{"compound": "NaAuPbTe2", "space_group": "P-1", "system": "Sn substituting for Pb, 1 in 6", "method": "HSE06", "calculated widest DOS gap near the Fermi level EF [eV]": 1.367, "calculated HOMO-LUMO energy gap ΔEHL [eV]": 1.367}
{"compound": "ZnMgO2", "space_group": "Pmc2_1", "system": "neutral Mg vacancy (V_Mg) (site 1 of 2), 32-atom supercell", "method": "r²SCAN", "total spin magnetic moment of the cell [Bohr magnetons]": 2, "max. atomic spin moment ms [Bohr magnetons]": 0.473}
{"compound": "AlNaSe2", "space_group": "I4/mcm", "system": "(100) facet, 3.8 Å thick film", "method": "HISS", "calculated band-gap energy [eV]": 4.11}
{"compound": "yttrium tantalate (YTaO4)", "space_group": "I4_1md", "method": "HSE06", "V/N [A^3/atom]": 13.1, "lab value": "YTaO4 (P2/c): volume = 12.22 Å³/atom (diffraction)"}